Computed values

Br$_{6}$GaRb (space group P1, triclinic); r²SCAN; unit cell dimension a 6.415 Å; cell length b 6.831 Å; c 7.447 Å; theoretical density 3.345 g/cm3; mean nearest-neighbour distance 2.510 Å
CaSnO3 (space group R-3); LDA; volume per atom 13.0 Å³ per atom; vs experiment: volume = 13.29 Å³/atom (diffraction)
AlF$_{5}$Na$_{2}$ (space group P4/mmm, tetragonal); PET-MAD-S 1.6+D3(BJ) (machine-learned potential) (remark: doubtful: the cell is unstable against strain in DFT); stiffness matrix element C11 70.02 GPa; stiffness matrix element C12 7.63 GPa; stiffness matrix element C13 11.01 GPa; stiffness matrix element C33 173.7 GPa; stiffness matrix element C44 -10.59 GPa
Cl$_{2}$Cs$_{2}$F$_{4}$Pt (space group I4/mmm, tetragonal), +2% uniaxial strain along [001]; PET-MAD-S 1.6+D3(BJ) (machine-learned potential); volume per atom 22.4 Å³ per atom
Al$_{4}$LaRhSi$_{2}$ (space group P4/mmm, tetragonal); GGA-PBEsol; room-temperature resistivity 34.1 μΩ cm
Al2GaB2P5 (space group Cm), +1.5% uniaxial strain along [010]; HSE; calculated lowest direct band-gap energy E$_{dir}$ 1.340 eV; strain energy 2.098 meV/atom; uniaxial tensile stress (negative in compression) 2.686 GPa
AsRuTa (space group F$\bar{4}$3m, cubic), +3% biaxial strain in the (111) plane; B3PW91; calculated electronic band gap 1.47 eV
Ba2HfS2Se2 (space group I4/mmm), +1.2% biaxial strain in the (001) plane; GGA-PBEsol; strain energy 3.453 meV/atom; mean in-plane normal stress in the tension-positive convention 1.660 GPa
Cd$_{3}$HgSe$_{4}$ (space group P$\bar{4}$3m, cubic); PET-MAD-S 1.6 (machine-learned potential); volume per atom 29.1 Å³ per atom
LaFI2 (space group P63/mmc); rVV10; harmonic average of the effective mass of holes over crystal directions 0.758 m0; G$_{VRH}$ 14.34 GPa; Young's modulus (Voigt–Reuss–Hill average) 36.97 GPa; stiffness matrix element C11 75.25 GPa; stiffness matrix element C12 33.27 GPa
SSe$_{3}$Sr$_{4}$ (space group Pmmm, orthorhombic); HSE; calculated lowest direct band-gap energy E$_{dir}$ 3.147 eV
CaLaPdZn2 (space group Imm2), -1.2% biaxial strain in the (100) plane; r2SCAN+SOC; volume per atom 22.1 Å³ per atom